GFN1-xTB (tight binding) predicts that S6Se4W5 (No. 8) (-0.8% biaxial strain in the (001) plane) has a calculated smallest direct gap of 1.835 eV.
PBE+rVV10L gives GeSn3O4 (P4mm) a calculated smallest direct gap of 1.476 eV.
GGA-PBE gives GaInN2 (No. 8) (+3% uniaxial strain along [100], other dimensions held) a calculated smallest direct gap of 0.148 eV. Experimentally, In0.5Ga0.5N (alloy, wurtzite, P63mc) has a band gap of 1.75 eV (film, 295 K, optical absorption).
HSE06@PBE predicts that InLiO2 (No. 166) (+1.5% uniaxial strain along [0001]) has a calculated smallest direct gap of 3.943 eV.
PBE0@PBE gives O5SnW (No. 31) (at 3 GPa) a calculated smallest direct gap of 3.619 eV.
MS2 gives HgSe2Zn (No. 156) (-2% uniaxial strain along [0001]) a calculated smallest direct gap of 0.199 eV.
GW (G₀W₀@PBE) gives AlGa3P4 (No. 38) a calculated smallest direct gap of 2.347 eV.
HSE06@PBE predicts that BaO3Sn (No. 74) (+0.8% uniaxial strain along [001]) has a calculated smallest direct gap of 2.469 eV. In experiments on unstrained BaO3Sn (cubic perovskite, Pm-3m), the smallest direct gap is 3.57 eV (single crystal, 300 K, STEM-EELS).
GGA-PBE predicts that AlGa3O6 (No. 8) has a calculated smallest direct gap of 2.902 eV. Measurements on Al0.5Ga1.5O3 (alloy, monoclinic beta, C2/m) find a band gap of 5.15 eV (film, XPS energy loss onset).
HSE06@PBE gives CdI2-type Br2Mg a calculated smallest direct gap of 5.553 eV. In the lab, it shows a band gap of 8.2 eV.
GW (G₀W₀@PBE) predicts that wurtzite CSn (-0.75% biaxial strain in the (0001) plane) has a calculated smallest direct gap of 1.276 eV.
GGA-PBE gives a two-dimensional crystal of GeS a calculated smallest direct gap of 1.896 eV.